Simulation summary

HSE06 predicts that TaScBa2O6 (Fm-3m) (same cell size and shape as Ba2YTaO6) has a computed VBM–CBM gap of 4.49 eV. Experimentally, unstrained TaScBa2O6 (Fm-3m) has a band gap of 4.66 eV (powder, diffuse reflectance). PBE gives Ga4InAlP4As2 (Cm) (biaxially strained by +2% in the (100) plane) a computed VBM–CBM gap of 0.92 eV. HSE03 gives Na2CoGaO4 (C2/m) (+1.6% uniaxial strain along [010]) a computed VBM–CBM gap of 3.97 eV. HSE06@PBE gives ordered Na0.5Li0.5Ge (C2/c) a computed VBM–CBM gap of 0.55 eV. r²SCAN predicts that VLiNBr (P-6m2) (at p = 2 GPa) has a computed VBM–CBM gap of 0.00 eV. HSE06@PBE predicts that GeSiN2O (P21) has a computed VBM–CBM gap of 5.16 eV. rev-vdW-DF2 predicts that Al2Cu (I4/mmm) (biaxially strained by +2.4% in the (001) plane) has a computed VBM–CBM gap of 0.00 eV. Experimentally, unstrained Al2Cu (Al2Cu type, I4/mcm) has a band gap of 0 eV (a metal, no gap). HSE06@PBE predicts that ordered Ga0.5Al0.5N (P3m1) (-1.5% strain applied along the [11-20] axis) has a computed VBM–CBM gap of 4.36 eV. HSE03 predicts that Al2B3N3P2 (Cm) (at 10 GPa) has a computed VBM–CBM gap of 1.24 eV. HSE06 gives AlSb (P63/mmc) a computed VBM–CBM gap of 0.00 eV. In experiments on AlSb (F-43m), the band gap is 1.63 eV (300 K, bulk). PBE predicts that FeCo (P-1) has a computed VBM–CBM gap of 0.00 eV. In the lab, FeCo (phase not stated) shows a band gap of 0 eV (metallic, no gap). r²SCAN predicts that Be (P42/mnm) has a computed VBM–CBM gap of 0.00 eV. Measurements on Be (α) find a band gap of 0 eV (a metal, no gap). PBE0@PBE predicts that hexagonal GeSb4Te7 (biaxially strained by +2% in the (0001) plane) (remark: doubtful: the step to a band edge, which was taken from another method's bands, may not hold here) has a computed VBM–CBM gap of 0.63 eV. Measurements on GeSb4Te7 (amorphous) find an optical gap of 0.5 eV (film, optical transmission). HSE06@PBE predicts that Hf3ZrO8 (P-4m2) (-0.5% biaxial strain in the (100) plane) has a computed VBM–CBM gap of 6.32 eV. HSE06@PBE gives Zn5MgSe6 (P3m1) (biaxially strained by -0.8% in the (10-10) plane) a computed VBM–CBM gap of 2.66 eV. vdW-DF2 predicts that Ga2In2SeTe3 (Pmm2) (at p = 1.5 GPa) has a computed VBM–CBM gap of 0.00 eV. HSE06@PBE predicts that SnHfO4 (I41/a) has a computed VBM–CBM gap of 4.54 eV. PBEsol gives ordered Na0.6K0.4F (R-3m) a computed VBM–CBM gap of 6.04 eV. HSE06+D3(BJ) gives ordered GaP0.5As0.5 (P3m1) (same cell size and shape as In2PAs) a computed VBM–CBM gap of 0.17 eV. As measured, unstrained GaP0.5As0.5 (alloy, F-43m) has a band gap of 2.0 eV (300 K). PBEsol+SOC predicts that RhCuAl (P3m1) (at 9 GPa) has a computed VBM–CBM gap of 0.00 eV. HSE06 gives TiSnHf2O8 (I-42m) a computed VBM–CBM gap of 3.79 eV. PBE+D3(BJ) predicts that defect chalcopyrite Ga2HgSe4 (I-4) (biaxially strained by -2% in the (110) plane) has a computed VBM–CBM gap of 0.94 eV. As measured, unstrained Ga2HgSe4 (I-4) has a band gap of 1.95 eV (single crystal, photoelectric measurements). PBE0@PBE predicts that GaAl4As5 (Cm) (-1% uniaxial strain along [001]) has a computed VBM–CBM gap of 2.59 eV. PBE+D3 gives ordered Sn0.75Ge0.25S2 (P2/m) a computed VBM–CBM gap of 0.84 eV. GW (G0W0 from PBE) predicts that GaSc2N3 (P-3m1) (same cell size and shape as Sc2InN3) has a computed VBM–CBM gap of 1.85 eV. PBEsol gives AlBiCe2O6 (P4/mmm) a computed VBM–CBM gap of 0.00 eV. HSE06 predicts that Sc4YN5 (I4/m) (biaxially strained by +1% in the (110) plane) has a computed VBM–CBM gap of 0.92 eV. HSE06 gives In2Al3P2As3 (R3m) (-1.5% biaxial strain in the (11-20) plane) a computed VBM–CBM gap of 1.48 eV. PBE predicts that BiCsO3 (Pm-3m) has a computed VBM–CBM gap of 0.00 eV. PBE predicts that SnO2 (Fd-3m) has a computed VBM–CBM gap of 0.78 eV. When SnO2 (P42/mnm) is measured, the band gap is 3.6 eV (300 K, optical). PBEsol gives In2CdS4 (Fd-3m) a computed VBM–CBM gap of 1.18 eV. Experiment gives it a band gap of 2.3 eV (thiospinel, powder, UV-vis/NIR diffuse reflectance). PBE gives marcasite-type RuAs2 (Pnnm) (biaxially strained by +2% in the (001) plane) a computed VBM–CBM gap of 0.49 eV. In experiments on unstrained RuAs2 (Pnnm), the band gap is 0.69 eV (powder, temperature-dependent resistivity).